According to LDA, K<sub>2</sub>TaNbO<sub>6</sub> in R3m has an enthalpy of formation of -3.01 eV per atom.
Experiment gives unstrained SiC (3C, F-43m) a hole mass of 0.45 m_e. According to GLLB-SC, 3C-silicon carbide (+3% [110] uniaxial strain) has an orientationally averaged effective hole mass (harmonic average) of 0.537 mₑ.
According to MACE-MPA-0 (machine-learned potential), ordered Cd<sub>0.8</sub>Mg<sub>0.2</sub>Te in Imm2 has a Voigt–Reuss–Hill shear modulus of 11.89 GPa, an E<sub>Hill</sub> of 31.82 GPa, a ν<sub>VRH</sub> of 0.339, a polycrystalline P-wave velocity of 3.099 km s⁻¹, a v<sub>t</sub> (polycrystal) of 1.530 km s⁻¹ and a θ<sub>D</sub> from elastic constants of 154.4 K.
According to PET-OMAD-S (machine-learned potential), HfSn3S8 in R-3m (+0.5% biaxial strain in the (0001) plane) has a strain energy E<sub>s</sub> of 0.377 meV atom⁻¹ and an average in-plane stress (tensile positive) of 0.513 GPa.
According to AM05, huanzalaite (magnesium tungsten oxide) (+1.6% biaxial strain parallel to (100), zero out-of-plane strain) (remark: doubtful) has an orientationally averaged effective hole mass (harmonic average) of 2.546 mₑ.
According to r²SCAN+rVV10, bismuth antimonide in F-43m (remark: doubtful: it includes the strain energy of another functional's geometry) has an enthalpy of formation of 0.34 eV per atom.
According to PBE, Zr2CSn MAX phase in P63/mmc (+1.6% uniaxial strain along [11-20], other dimensions held) has a DOS within ~0.2 eV of E<sub>F</sub> of 0.409 states/eV per atom, a strain energy E<sub>s</sub> of 2.972 meV atom⁻¹ and a longitudinal stress in uniaxial tension (+) or compression (−) of 3.421 GPa.
At the PET-OMAD-S (machine-learned potential) level, AlB3N2P2 in P3m1 (remark: doubtful: it includes the strain energy of another functional's geometry) shows an enthalpy of formation of -0.07 eV per atom.
According to PBE, strontium gallium tantalate in Fm-3m has an enthalpy of formation of -2.80 eV per atom.
At the PBE level, CsAgO in I4/mmm ((001)-plane biaxial strain: -2%) shows a strain energy E<sub>s</sub> of 3.114 meV atom⁻¹ and an average in-plane stress (tensile positive) of -0.917 GPa.
According to r2SCAN, ordered RuGe<sub>0.5</sub>Si<sub>0.5</sub> in P2<sub>1</sub> (-0.75% [010] uniaxial strain) has an atomic volume of 13.6 Å³/atom.
In experiments on CdIn2O4 (Fd-3m), the volume is 13.75 Å³/atom (diffraction). According to r²SCAN+D4, spinel cadmium indate in Fd-3m has an atomic volume of 13.8 Å³/atom.
At the HSE06@PBE level, Cd2Zn6S6TeSe in Pm (+3% biaxial strain in the (100) plane, other dimensions held) shows a theoretical band-gap energy of 1.38 eV.
At the MACE-MPA-0 (machine-learned potential) level, EuTlSSe in R3m shows an atomic volume of 29.2 Å³/atom.
According to PBE, Rb2Pd3S4 in Fddd has a crystal density of 4.388 g cm⁻³, an average nearest-neighbor distance of 2.644 angstrom, a lattice parameter along the a axis of 6.220 angstrom, a lattice parameter b of 10.94 angstrom, a unit-cell parameter c of 27.51 angstrom and an average of the 3 shortest interatomic distances from the S site of 2.367 angstrom.
At the LAK level, Pb<sub>2</sub>WTeO<sub>8</sub> in I-4 (using the Ba<sub>2</sub>WTeO<sub>8</sub> cell parameters) shows a m<sub>e</sub>* of 1.25 mₑ.
At the PBE level, palladium silicide in Fm-3m shows a lowest optical phonon frequency at Γ (imaginary shown as negative) of 181.0 cm⁻¹.
When HFeO2 (Pnma) is measured, the ordered moment is 3.64 μB (for Fe, at 65 K, by neutron diffraction, on a powder). According to PBE, HFeO<sub>2</sub> in Cmcm (initialized in the C2/m phase) has a DOS within ~0.2 eV of E<sub>F</sub> of 0.527 states/eV per atom, a spin polarization near E<sub>F</sub> of -46.32 % and a max. atomic spin moment m<sub>s</sub> of 3.697 μ_B.
At the SevenNet-l3i5 (machine-learned potential) level, BaFe<sub>2</sub>HfO<sub>6</sub> in P4/mmm shows an atomic volume of 12.0 Å³/atom.
According to HSE06@PBE, CsAuBr2Cl in Cm (at 1 GPa) (remark: doubtful: the step to a band edge, which was taken from another method's bands, may not hold here) has a theoretical minimum direct band gap of 0.420 eV.
At the PBE level, NiPd in P-3m1 (-1.5% [1-100] uniaxial strain) shows a theoretical band-gap energy of 0.00 eV.
At the SevenNet-l3i5 (machine-learned potential) level, tetragonal SiS2 in I-42d (on the lattice of GeS2) shows a lowest optical phonon frequency at Γ (imaginary shown as negative) of 92.13 cm⁻¹.
According to PBE+D3(BJ), Mo3ReS8 in P-6m2 (at 1.5 GPa) has an atomic volume of 16.7 Å³/atom.
According to LDA, ZrSi2O6 in C222 (+2.4% biaxial strain in the (001) plane) has a strain energy E<sub>s</sub> of 5.477 meV atom⁻¹ and an average in-plane stress (tensile positive) of 2.281 GPa.